Computed values

| crystal | symmetry | case | theory | volume [Å³/atom] | experiment |
|---|---|---|---|---|---|
| Nb₂CN | Pmm2, orthorhombic | - | LDA | 11.0 | - |
| Mo-Al-Ir compound Mo₆AlIr | Pm3̄, cubic | superlattice period 1 + 1 | PET-MAD-S 1.6 (machine-learned potential) | 15.2 | - |
| PtAs2 | C2/c | - | PBE | 20.8 | PtAs2 (Pa-3): volume = 17.71 Å³/atom (diffraction) |
| palladium nickel silicide (PdNiSi₂) | Pmn2₁, orthorhombic | - | MACE-MPA-0 (machine-learned potential) | 13.5 | - |